Simulation summary

Within TPSS, rocksalt titanium(III) nitride (space group Fm3̄m) (-3.6% uniaxial deformation along [111]) is found to have a cell volume per atom of 9 Å³ per atom. As measured, unstrained TiN (Fm-3m) has a volume of 9.51 Å³/atom (diffraction).